Simulation summary

Task: estimate the r²SCAN result for yttrium vanadate (P4/nbm, tetragonal).
Answer: bulk modulus B0 153 GPa
Measurements on YVO4 (I41/amd) find a bulk modulus of 130 GPa (powder, high-pressure X-ray diffraction in nitrogen).

Q: What does HSE give for AgPt5 (C2/m, monoclinic)?
A: The bulk modulus B0 is 232 GPa.

Q: What does GGA-PBEsol give for Ca3Zn5O8 (P3m1, trigonal)?
A: The bulk modulus B0 is 108 GPa.

Task: estimate the GGA-PBEsol result for silver orthothiophosphate (P-43m, cubic).
Answer: bulk modulus B0 66 GPa